DFT results

TiHfSnSr3O9 (space group Amm2) by DFT (r2SCAN) (remark: doubtful: it includes the strain energy of another functional's geometry) => formation enthalpy -3.24 eV per atom
Th2Zn (space group I4/mcm) by DFT (PBEsol) => formation enthalpy -0.14 eV per atom
Al2Ga2SiO8 (space group C2/m) by r²SCAN+D4 => formation enthalpy -2.75 eV per atom
BiSnSbTe4 (space group R3m) by rev-vdW-DF2 => formation enthalpy -0.22 eV per atom
Hf2S2SeTe (space group Pm), sheet, 1L nanosheet by r²SCAN+D3(BJ) => formation enthalpy -1.49 eV per atom
MgCuFeMo (space group P4mm) by DFT (PBE) (remark: doubtful: it includes the strain energy of another functional's geometry) => formation enthalpy 0.29 eV per atom
ZnMg4Cd3S5Se3 (space group Cm) by PET-MAD-S 1.6 (machine-learned potential) => formation enthalpy -1.22 eV per atom
ZnCdSSe (space group R3m) by PET-MAD-S 1.6 (machine-learned potential) => formation enthalpy -0.86 eV per atom
AuCu3-type YIn3 (space group Pm-3m) by DFT (PBE) (remark: doubtful: it includes the strain energy of another functional's geometry) => formation enthalpy -0.41 eV per atom
NbTi3N4 (space group R-3m) by WC (remark: doubtful: it includes the strain energy of another functional's geometry) => formation enthalpy -1.96 eV per atom
NaKI2 (space group R-3m) by PET-OMat-S (machine-learned potential) => formation enthalpy -1.48 eV per atom
Ba4Zr2HfPbO12 (space group I4/mmm) by DFT (r2SCAN) => formation enthalpy -3.19 eV per atom
Na4HF3 (space group Pm-3m) by PET-MAD-S 1.6 (machine-learned potential) => formation enthalpy -2.30 eV per atom
wurtzite InP (space group P63mc) by PET-OMat-S (machine-learned potential) => formation enthalpy -0.23 eV per atom [experimental value: InP (F-43m): formation enthalpy -0.39 eV/atom (298 K, thermochemical tables)]
MgAg2Al (space group Fm-3m) by rev-vdW-DF2 (remark: doubtful: it includes the strain energy of another functional's geometry) => formation enthalpy -0.18 eV per atom
B1 HfN by DFT (PBE) (remark: doubtful: it includes the strain energy of another functional's geometry) => formation enthalpy -1.73 eV per atom [experimental value: formation enthalpy -369.4 kJ/mol (NaCl type)]
Nb2C (space group P-3m1) by DFT (LDA) (remark: doubtful: it includes the strain energy of another functional's geometry) => formation enthalpy -0.54 eV per atom [experimental value: Nb2C (β): formation enthalpy -195 kJ/mol (298.15 K)]
Cd4ZnMgO6 (space group Cm) by DFT (r2SCAN) (remark: doubtful: it includes the strain energy of another functional's geometry) => formation enthalpy -1.53 eV per atom
Ag2NiSn (space group P4/nmm) by DFT (r2SCAN) (remark: doubtful: it includes the strain energy of another functional's geometry) => formation enthalpy 0.03 eV per atom
W3NbS4Se4 (space group R3m), sheet, 1L nanosheet by PBE+D3(BJ) => formation enthalpy -0.69 eV per atom
NbTiZrN3 (space group Imm2) by DFT (PBEsol) => formation enthalpy -1.69 eV per atom
B2 MgLi (space group Pm-3m) by PET-OMat-S (machine-learned potential) => formation enthalpy -0.06 eV per atom
AlCuTa2 (space group Pmmm) by PET-MAD-S 1.6 (machine-learned potential) => formation enthalpy -0.07 eV per atom
YGe2SbTe5 (space group P3m1) by r²SCAN+rVV10 (remark: doubtful: it includes the strain energy of another functional's geometry) => formation enthalpy -0.48 eV per atom